DFT results

Compound	Symmetry	lab value	Method	Compression modulus [GPa]
Ti$_2$ScN$_2$	R$\bar{3}$m, No. 166	-	r2SCAN	191
La$_4$RbSb$_3$S$_2$	R3m, No. 160	-	r2SCAN+rVV10	46
V6CN	P-1	-	r2SCAN	236
ZnRu	R$\bar{3}$m, No. 166	-	r2SCAN	169
Al$_2$Tl$_2$Cd$_2$Ti$_9$C$_5$	R3m, No. 160	-	r2SCAN	129
KSr3Ir2Ta2O12	Pn-3	-	r2SCAN	197
tetragonal Mo$_2$B	-	bulk modulus = 310 GPa (powder, XRD in a diamond anvil cell to 40 GPa)	r2SCAN	305
antiperovskite NiMn$_3$N	Pm$\bar{3}$m, No. 221	-	r2SCAN	137
PtNiW	Pmmn, No. 59	-	r2SCAN	292
HfBi$_4$PbSr$_{10}$O$_{24}$	P$\bar{1}$, No. 2	-	r2SCAN	117
CuNi2CoTe8	P-3m1	-	r2SCAN+rVV10	59
Mg11Fe4O15	Immm	-	r2SCAN	171
Tl$_2$RbCsTe$_4$	I422, No. 97	-	r2SCAN+rVV10	19
AlK$_2$F$_5$	P4/mmm, No. 123	-	r2SCAN	31
ThZrMn18Co20	I4/m	-	r2SCAN	186
HfY$_2$CaSe$_6$	C2/m, No. 12	-	r2SCAN+rVV10	40